Simulation summary

Q: What does r2SCAN+rVV10 give for Ga2BN2Sb (P3m1, No. 156)?
A: The heat of formation is -0.11 eV per atom.

Q: What does hybrid DFT (HSE06) give for UCuP2 (uranium copper phosphide) (I4/mmm, No. 139) (ε_biax = +4.5% in the (001) plane) (remark: doubtful)?
A: The energy difference ΔE with respect to the unstrained lattice is 37.70 meV atom⁻¹ and the average of the two in-plane principal stresses (tension taken as positive) is 7.680 GPa.

Measurements on La2O3 (Ia-3) find a volume of 18.62 Å³/atom (diffraction).
Task: estimate the DFT (PBEsol) result for La2O3 (lanthanum oxide) (Pnma, No. 62).
Answer: volume 15.4 Å³ per atom

Task: estimate the DFT (PBEsol) result for Eu3SnZnTe5 (europium tin zinc telluride) (R3m, No. 160) (ε_biax = +1.5% in the (0001) plane).
Answer: volume 30.9 Å³ per atom